Within DFT-HSE06, CsSrCaO<sub>6</sub>I in R3 is found to have an average electron effective mass of 0.58 mₑ.

Hg<sub>2</sub>Mg<sub>2</sub>S<sub>3</sub>Te in Cm was studied in DFT-r2SCAN, where its volume equals 26.7 Å³/atom.

C<sub>7</sub>H<sub>6</sub>ClNO<sub>2</sub> in P-1 (at 6 GPa) was studied in rVV10, where its orientationally averaged effective hole mass (harmonic average) equals 2.366 mₑ.

Within PBEsol+D3(BJ), body-centered cubic Ar is found to have a volume of 39.9 Å³/atom.

Within rMS-RPBEl, ScRuZn5 in P4/mmm is found to have an electronic density of states near the Fermi level (within about 0.2 eV) of 0.588 states/eV per atom.

Within DFT-PBEsol, PbMg<sub>2</sub>Se<sub>2</sub>Te in Immm (uniaxial [001] strain of +2.25%, laterally clamped) is found to have an average electron effective mass of 0.31 mₑ.

Within DFT-PBEsol, Sc<sub>4</sub>C in Cmce is found to have a volume of 19.8 Å³/atom.

MgTaCo<sub>2</sub> in Fm-3m (in the unit cell of MgZrCo<sub>2</sub>) was studied in DFT-r2SCAN, where its elastic stiffness coefficient c<sub>12</sub> equals 80.32 GPa, its elastic stiffness coefficient c<sub>44</sub> equals 92.17 GPa, its max. atomic spin moment m<sub>s</sub> equals 0.933 Bohr magnetons, its Poisson's ratio (Voigt–Reuss–Hill average) equals 0.233, its aggregate compressional wave velocity V<sub>P</sub> equals 5.081 km s⁻¹ and its speed of sound (shear waves, polycrystal) equals 3.000 km s⁻¹.

Within PET-MAD-S 1.6+D3(BJ) (machine-learned potential), C<sub>5</sub>H<sub>5</sub>I<sub>3</sub>GaN in P2<sub>1</sub>/c is found to have a bulk modulus B<sub>0</sub> of 8 GPa.

Within DFT-r2SCAN, CaCuBi in P63/mmc is found to have an E<sub>form</sub> of -0.58 eV per atom.

Experiment gives CdS (wurtzite, zincblende) a density of 4.82 g/cm³ (300 K). CdS in R3m was studied in DFT-HSE06, where its cell parameter a equals 4.169 Å, its c lattice constant equals 50.90 Å, its theoretical density equals 4.696 g cm⁻³, its mean nearest-neighbour distance equals 2.549 Å, its min. S–1NN distance equals 2.548 Å and its longest S–X distance (X = first-shell neighbor) equals 2.556 Å.

Within DFT-PBEsol, Nb2CoSb in P21/m is found to have an aggregate compressional wave velocity V<sub>P</sub> of 5.327 km s⁻¹, a speed of sound (shear waves, polycrystal) of 2.633 km s⁻¹ and a θ<sub>D</sub>^el of 341.6 K.

Within DFT-PBEsol, Al5Sb4As in R-3m is found to have a calculated energy band gap of 0.00 eV.

FeCo2PtN in P4/mmm was studied in DFT-PBEsol, where its electronic density of states near the Fermi level (within about 0.2 eV) equals 0.851 states/eV per atom, its spin polarization near E<sub>F</sub> equals -59.07 %, its max. atomic spin moment m<sub>s</sub> equals 2.577 Bohr magnetons, its magnetocrystalline anisotropy K per atom (K > 0 for an easy axis) equals -0.055 meV/atom, its K<sub>u</sub> equals -0.825 MJ/m³ and its orbital moment m<sub>orb</sub> of the most strongly magnetic element equals 0.035 Bohr magnetons.

Within SCAN, MgCd<sub>5</sub>S<sub>4</sub>Te<sub>2</sub> in P3m1 (remark: doubtful: it includes the strain energy of another functional's geometry) is found to have an E<sub>form</sub> of -0.76 eV per atom.

KLiAgF<sub>6</sub> in P-31c was studied in mBEEF (remark: doubtful: the average over energy may be far from the value at the Fermi level itself, and can even change the other way), where its electronic density of states near the Fermi level (within about 0.4 eV) equals 0.608 states/eV per atom.

Within DFT-PBEsol, Hg3SeTe2 in I-4m2 (+1.2% shear strain between [100] and [001]) is found to have an E<sub>strained</sub> − E<sub>unstrained</sub> of 0.289 meV/atom and a τ of 0.235 GPa.

Measurements on unstrained KTlO (C2/m) find a volume of 23.41 Å³/atom (diffraction). Within WC, KTlO in C2/m (-2.4% uniaxial strain along [010]) is found to have a volume of 23.0 Å³/atom.

Within DFT-HSE06, SnSi<sub>3</sub>O<sub>8</sub> in C2 is found to have a calculated minimum vertical band gap of 5.712 eV.

NbAlRu in Pmma was studied in PET-OMAD-S (machine-learned potential), where its volume equals 15.3 Å³/atom.

AuCu<sub>2</sub>Al<sub>3</sub> in P4/mmm was studied in EAM (force field) (remark: without LO-TO splitting), where its highest Γ-point phonon frequency equals 279 cm-1.

Within MS0, ZrNbF<sub>6</sub> in Fm-3m (in the unit cell of TiNbF<sub>6</sub>) (remark: doubtful: a missing or small moment may come from starting with too little spin, or none) is found to have an electronic density of states near the Fermi level (within about 0.2 eV) of 0.965 states/eV per atom.

B<sub>2</sub>GaAl<sub>2</sub>N<sub>5</sub> in I-4m2 was studied in PET-OMat-S+D3(BJ) (machine-learned potential), where its E<sub>form</sub> equals -0.99 eV per atom.

AuAgS<sub>4</sub> in P2/c ((001) biaxial strain, ε = +1%) was studied in DFT-r2SCAN, where its E<sub>strained</sub> − E<sub>unstrained</sub> equals 0.792 meV/atom and its ⟨σ<sub>∥</sub>⟩ (tension positive) equals 0.673 GPa.